{"compound": "tin germanide (Sn4Ge3)", "space_group": "C2/m", "method": "r2SCAN+rVV10", "mean density of states in a window of roughly ±0.2 eV centred on EF [states/eV per atom]": 0.443}
{"compound": "magnesium zinc oxide (MgZnO2)", "space_group": "P3m1", "method": "MACE-MPA-0 (machine-learned potential)", "average volume per atom [Å³/atom]": 12.3}
{"compound": "tantalum tin telluride (TaSnTe4)", "space_group": "P2/m", "method": "DFT (LDA)", "remark": "doubtful: it includes the strain energy of another functional's geometry", "formation enthalpy [eV/atom]": -0.20}
{"compound": "scandium indium nitride (Sc4InN5)", "space_group": "R-3m", "method": "MACE-MPA-0 (machine-learned potential)", "GH [GPa]": 127.4, "Hill Young's modulus EH [GPa]": 310.3, "elastic tensor component C11 [GPa]": 391.4, "elastic tensor component C12 [GPa]": 104.0, "elastic tensor component C13 [GPa]": 82.13, "elastic tensor component C33 [GPa]": 337.3}
{"compound": "nickel silicide (Ni5Si3)", "space_group": "Cmmm", "method": "DFT-PBEsol", "calculated energy band gap [eV]": 0.00}
{"compound": "ZrTi2MoN4", "space_group": "P4/mmm", "method": "DFT-PBEsol", "mean density of states in a window of roughly ±0.2 eV centred on EF [states/eV per atom]": 0.499}
{"compound": "Sn2Ge3Si7", "space_group": "Cm", "system": "uniaxial ε_[001] = +3%, ε⊥ = 0", "method": "DFT (LDA)", "calculated energy band gap [eV]": 0.00}
{"compound": "zirconium tantalum carbide (ZrTaC2)", "space_group": "R-3m", "system": "uniaxial ε_[0001] = +2%, ε⊥ = 0", "method": "DFT-PBE", "mean density of states in a window of roughly ±0.2 eV centred on EF [states/eV per atom]": 0.284, "mean Fermi velocity ⟨vF⟩ [10⁵ m/s]": 7.337}
{"compound": "CdSSe4", "space_group": "Pmn21", "method": "r2SCAN+D3(BJ)", "maximum distance from Se to its first-shell neighbors [Å]": 2.918}
{"compound": "sudovikovite (PtSe2)", "method": "DFT (LDA)", "remark": "doubtful", "mean density of states in a window of roughly ±0.2 eV centred on EF [states/eV per atom]": 0.245, "mean Fermi velocity ⟨vF⟩ [10⁵ m/s]": 4.513}
{"compound": "TiSnPTe2", "system": "ultrathin sheet", "method": "DFT-PBE", "average nearest-neighbor distance [Å]": 2.715, "thickness excluding van der Waals radii [Å]": 6.389, "unit-cell edge length a [Å]": 3.773, "unit-cell parameter b [Å]": 7.189, "mean bond length between the Sn site and its 6 nearest neighbours [Å]": 2.902}
{"compound": "strontium palladium oxide (Sr2PdO3)", "space_group": "Immm", "system": "under biaxial strain of +3.6% in the (001) plane", "method": "DFT-PBE", "average volume per atom [Å³/atom]": 16.4, "measured": "unstrained Sr2PdO3 (Immm): volume = 15.10 Å³/atom (diffraction)"}